Task: estimate the HISS result for the (100) surface of S2 Sn1 Sr1 in P2₁/m (12.6 Å film).
Answer: ionisation energy 5.17 eV

Task: estimate the HISS+SOC result for the (100) surface of YAuO in P4/nmm (3.8 Å film).
Answer: ionisation energy 5.96 eV

Q: What does HSE06 give for a neutral vacancy on the vanadium sublattice in a sheet of F8 Mg1 O2 V2 (26-atom cell) (remark: doubtful)?
A: The ionisation energy is 10.26 eV.

Q: What does r2SCAN give for the (112̄0) surface of C2 Ge2 Si3 Sn1 in P3m1 (3.6 Å film)?
A: The ionisation energy is 5.13 eV.

Task: estimate the r2SCAN result for the (11-20) surface of HgZn3S3Te in P3m1 (10.0 Å film).
Answer: ionisation energy 5.48 eV

Q: What does r2SCAN+D3(BJ)-ATM give for the (001) surface of Mg1 N2 Zr1 in Pnma (11.1 Å film)?
A: The ionisation energy is 3.73 eV.

Task: estimate the PBEsol result for the (112̄0) surface of Ag2 K1 Rb1 Te2 in P3̄m1 (7.1 Å film).
Answer: ionisation energy 4.46 eV

Q: What does r2SCAN give for the (112̄0) surface of ordered Sc₀.₅In₀.₅N in P3m1 (7.1 Å film)?
A: The ionisation energy is 4.61 eV.

Q: What does r2SCAN give for the (100) surface of N3 Ta1 Zr1 in Pnma (8.6 Å film)?
A: The ionisation energy is 5.63 eV.

Q: What does LDA give for a 2D slab of I1 Sc1 Te1 in Pmmn (3 layers)?
A: The ionisation energy is 5.35 eV.

Q: What does HISS give for the (001) surface of F8 Mg1 Y2 in C2/m (4.3 Å film)?
A: The ionisation energy is 11.85 eV.

Q: What does PBEsol give for the (112̄0) surface of Cl6 Cs1 Mn1 V1 in P312 (9.5 Å film)?
A: The ionisation energy is 5.29 eV.

Q: What does HISS give for the (112̄0) surface of ordered Cd₀.₂₅Zn₀.₇₅S in R3m (5.8 Å film)?
A: The ionisation energy is 7.08 eV.

Q: What does HSE06 give for the (010) surface of Ga1 In1 Te3 in Cc (6.4 Å film)?
A: The ionisation energy is 5.78 eV.

Q: What does vdW-DF2 give for the (001) surface of Ag2 Na2 Se4 Th1 in C2/m (20.8 Å film)?
A: The ionisation energy is 4.31 eV.

Q: What does HSE12 give for the (100) surface of Cl1 Na1 O2 in C2/c (5.8 Å film)?
A: The ionisation energy is 6.57 eV.

Q: What does PBEsol give for the (100) surface of ordered InP₀.₅As₀.₅ in Pca2₁ (10.9 Å film)?
A: The ionisation energy is 4.91 eV.

Task: estimate the PBEsol result for the (100) surface of Al1 B2 N2 P1 in I4̄m2 (5.9 Å film) (remark: doubtful: the cells may differ in a second way, such as a distortion that only some of them made, so their differences needn't come from the stated change).
Answer: ionisation energy 4.64 eV

Q: What does r2SCAN give for the (110) surface of Ga1 Mg1 Sc1 in F4̄3m (9.0 Å film)?
A: The ionisation energy is 4.00 eV.

Measurements on GeS (orthorhombic layered, Pnma) find an ionisation energy of 5.74 eV (XPS).
Task: estimate the r2SCAN+rVV10 result for a 2D slab of α-germanium monosulfide (4 layers).
Answer: ionisation energy 5.00 eV

Q: What does HSE06 give for the (001) surface of Ag2 Ba2 S2 Se1 in C2/m (11.9 Å film)?
A: The ionisation energy is 4.83 eV.

Task: estimate the r2SCAN+D3(BJ) result for a 2D slab of Pt1 Se4 Te1 in P1̄ (2 layers).
Answer: ionisation energy 5.13 eV

Q: What does r2SCAN give for the (100) surface of Eu1 Ge1 Li2 S4 in I4̄2m (9.7 Å film)?
A: The ionisation energy is 4.53 eV.

Q: What does r2SCAN+rVV10 give for Zn substituting for Ga (next to 1 In, 2 S and 1 Se) in a sheet of In3Ga3SSe5 (1 in 9)?
A: The ionisation energy is 5.97 eV.